Simulation summary

With DFT (r2SCAN), we obtain for Li2CaLuMgAlN4 [P2_1/m, #11] an incompressibility of 126 GPa.

Calculations on orthorhombic SrSnO3 [Pnma, #62] with DD-r²SCANH with spin-orbit coupling yield an excess of the smallest direct bandgap over the fundamental bandgap at the DD-r2SCANH level of 0.04 eV.

With RPBE, we obtain for Pt3Ag2B [Cmcm, #63] (slab: large) (remark: +2.90 eV on another face) a ΔE_OOH* (RPBE) of 3.80 eV.

With r²SCAN+rVV10, we obtain for NaTl5Sr9O12 [P31m] a magnetization M of 0.0 μ_B/atom.

Calculations on MgHfGe3O9 [R-3] with DFT (r2SCAN) yield a mass per unit volume of 6.62 g/cm³, a formation energy with respect to competing phases of 26 meV atom⁻¹ and an E_coh per atom of 5.65 eV atom⁻¹.

With DFT (r2SCAN), we obtain for HfNiH3 [R-3c, #167] a formation energy per atom of -0.2 eV atom⁻¹.

Calculations on the Cu2Sc2O5 (110) surface [Pna2_1, #33] with DFT (r2SCAN) yield a surface energy γ of 1.2 J m⁻².

With r²SCAN+rVV10, we obtain for LuTe3 [P2_1/c, #14] an incompressibility of 28 GPa.

With DFT (r2SCAN), we obtain for the Al23VTe12S24 (01-1) surface [P1, #1] (remark: may be polar) a surface energy γ of 0.6 J m⁻².

With r²SCAN+rVV10, we obtain for LiHg2InS4 [Pmn2_1, #31] a V/N of 24 Å³/atom.

Calculations on Na2CdSnS4 [I-4, #82] with hybrid DFT (HSE06) yield a calculated min. direct gap of 2.99 eV and a calculated Eg (with SOC) of 2.98 eV.

Calculations on the YAgTe2 (102) surface [P-42_1m, #113] with DFT (r2SCAN) yield a surface energy γ of 0.4 J m⁻².

With DFT (r2SCAN), we obtain for the perovskite NdCuO3 (121) surface [Pnma, #62] (another cut) a surface energy γ of 1.4 J m⁻².

Calculations on Ba2CuGaS4 [I-4, #82] with hybrid DFT (HSE06) yield a magnetization M of 0.0 μ_B/atom.

Calculations on Y4Hf5N10 [P2/m, #10] with DFT (LDA) yield a V/N of 13 Å³/atom.

Calculations on the (110) surface of Cr2Al [I4/mmm] with DFT (r2SCAN) yield a surface energy γ of 2.0 J m⁻².

Calculations on AuGa15As15I [Cm] with r²SCANh yield a mass per unit volume of 5.55 g/cm³.

With an optimally tuned hybrid (PBE-based), we obtain for Na2Mo3O10 [C2/c, #15] a tuned fraction of short-range exact exchange of 21.6 % and a quadratic spread of the Wannier function used to tune the functional of 1.05 Å².

Calculations on Ag2BiCu4O8 [C2/m, #12] with DFT (r2SCAN) yield a V/N of 14 Å³/atom.

Experiment gives CaLu2O4 (Pnma) a volume of 13.29 Å³/atom (diffraction). Calculations on CaLu2O4 [Fd-3m, #227] with DFT (r2SCAN) yield a V/N of 15 Å³/atom.

With DFT (r2SCAN), we obtain for NaNb6Ge6Sb6 [P4/nmm, #129] a mass per unit volume of 7.63 g/cm³, a formation energy with respect to competing phases of 35 meV atom⁻¹, an E_coh per atom of 4.47 eV atom⁻¹ and a DOS at the Fermi level of 0.32 per eV per atom.

With band alignment in G0W0 (on r²SCAN's bands), we obtain for the Bi6MoO9Cl6 (001) surface [P2_1/m, #11] a G0W0 ionization potential of 8.74 eV and a G0W0 electron affinity of the most stable surface of 6.51 eV.

With r²SCAN+rVV10, we obtain for the (0001) surface of CsNdSe2 [R-3m] a surface energy γ of 0.5 J m⁻².

With DFT (r2SCAN), we obtain for GeSiSe4 [I-4] a magnetization M of 0.0 μ_B/atom.